Simulation summary

Ga2Te3 (Fddd) by HSE06 hybrid DFT => calculated band gap 0.00 eV; vs experiment: Ga2Te3 (sphalerite type, F-43m): band gap = 1.1 eV
WP (P63/mmc) by DFT-LDA => calculated band gap 0.00 eV; vs experiment: WP (Pnma): band gap = 0 eV (a metal, no gap)
tetragonal Sn2ZrHfO8 (P422) by r2SCAN meta-GGA => enthalpy of formation -2.78 eV/atom
Cs4RbAgO2Se (P4/mmm) by SevenNet-l3i5 (machine-learned potential) => C44 3.87 GPa, ν_H 0.345, polycrystalline P-wave velocity 2.656 km/s, isotropic aggregate V_S 1.291 km/s, Debye temperature derived from elastic moduli 128.4 K
trigonal GaIn5Sb5As (P3m1) by LAK => mean atomic volume 35.2 A^3/atom
YGaBr6 (Fm-3m) by DFT (PBEsol) => enthalpy of formation -1.27 eV/atom
monoclinic Mo4ZrHfO16 (C2), +1% (001) biaxial strain by HSE06 hybrid DFT => calculated band gap 4.31 eV
tetragonal GaCa2NaO4 (I-42m) by HSE06 hybrid DFT => enthalpy of formation -2.41 eV/atom
rhombohedral copper monoxide (R3m), +1.6% (0001) biaxial strain by r2SCAN meta-GGA => calculated band gap 0.00 eV
tetragonal ZnBaSb2 (P4/nmm) by r2SCAN meta-GGA => electronic density of states near the Fermi level (within about 0.2 eV) 0.125 states/eV per atom
rhombohedral CaBa2B2O6 (R-3m) by DFT (PBEsol) (remark: without LO-TO splitting) => highest phonon wavenumber at q = 0 (without LO–TO splitting) 1215 cm^-1
trigonal Sn2MnMo3C2 (P3m1) by r2SCAN meta-GGA => volumetric mass density 8.546 g/cc, nearest-neighbor distance averaged over all atoms 2.319 Å, length of lattice vector a 3.193 Å, lattice parameter c 13.30 Å, d_avg (Sn site to first-shell neighbours) 3.138 Å